crystal; symmetry; system; method; remark; result; measured
MoNbScO7; #146; -; DFT-r2SCAN; -; mean atomic volume 20.7 Å³/atom; -
thortveitite-type V2Mn2O7; -; -; r2SCAN+U; -; "largest atom-resolved magnetic moment 4.14 μB; magnetization 0.83 T; FM stabilisation energy against the most favourable competing order 1 meV per magnetic atom"; V2Mn2O7 (alpha, triclinic, P-1): ordered moment 5.19 μB (single crystal, for Mn, 4 K, single-crystal neutron diffraction refinement)
EuCdSi; P-62m; -; DFT-r2SCAN; -; "mass density 6.93 g cm⁻³; cohesive energy Ec 3.11 eV atom⁻¹; N(EF) 0.18 per eV per atom"; -
cubic OsBaO3; -; -; DFT-r2SCAN; -; mean atomic volume 13.1 Å³/atom; -
NbBeGe; Pnma; -; DFT-r2SCAN; -; "mass density 7.22 g cm⁻³; cohesive energy Ec 5.01 eV atom⁻¹; N(EF) 0.41 per eV per atom"; -
VRh2Sb; #139; -; DFT-PBE; -; enthalpy of formation -0.36 eV atom⁻¹; -
Pt5Zr2Sc2U; #63; -; DFT-r2SCAN; -; "mass density 12.63 g cm⁻³; energy relative to the most stable decomposition products 28 meV/atom; cohesive energy Ec 6.48 eV atom⁻¹; N(EF) 0.81 per eV per atom"; -
SbSe2Br7; #11; -; r2SCAN+D4; -; mean atomic volume 32.0 Å³/atom; -
FeNi2Se4; #12; -; DFT-r2SCAN; -; "mass density 6.50 g cm⁻³; energy relative to the most stable decomposition products 44 meV/atom; cohesive energy Ec 3.78 eV atom⁻¹; N(EF) 0.44 per eV per atom"; -
SiO2; #122; -; DFT-r2SCAN; -; incompressibility 201 GPa; SiO2 (phase not stated): bulk modulus 37.8 GPa (298 K, crystalline, molar volume 22.69 cm3)
CoYB2; #62; -; DFT-r2SCAN; -; mean atomic volume 11.5 Å³/atom; -
TmCrO3; Pnma; -; DFT-r2SCAN; 4f moments left out; "largest atom-resolved magnetic moment 2.34 μB; magnetization 0.00 T; FM stabilisation energy against the most favourable competing order -28 meV per magnetic atom"; ordered moment 2.58 μB (for Cr, 4.2 K)
AlCu3U2; #194; nonmagnetic calculation; DFT-r2SCAN; -; calculated energy band gap 0.00 eV; -
Al2Mg2Si2O9; #165; -; DFT-r2SCAN; -; enthalpy of formation -2.98 eV atom⁻¹; -
CsRbCa2F6; Fm-3m; -; r2SCAN0; -; mean atomic volume 17.9 Å³/atom; -
Sr(OH)F; Cm; -; r2SCAN+rVV10; -; magnetic moment 0.00 μB/atom; -